Computed values

Sb$_{4}$S$_{3}$Se$_{3}$ in No. 10, sheet, 1 layer thick; PBE+D3; conduction band minimum below the vacuum level 4.9 eV
In3Ga3AsP4Sb in Pm; DFT-PBE; ΔH$_{mix}$ relative to In$_{3}$Ga$_{3}$As$_{5}$Sb (Pm) and In$_{3}$Ga$_{3}$P$_{5}$Sb (Pm) 3.249 meV atom⁻¹
V$_{2}$AlC MAX phase; DFT-r2SCAN; heat of formation -0.6 eV atom⁻¹ [experimental value: formation enthalpy = -188.3 kJ/mol (298 K, from measured equilibrium temperature)]
SrCaPBr in No. 123, neutral $\mathrm{Ca_{Sr}}$, 32-atom cell, chemical potentials of the pure elements; DFT-PBE (remark: doubtful: it includes the strain energy of another functional's geometry); defect formation enthalpy ΔH$_{f}$ -0.2 eV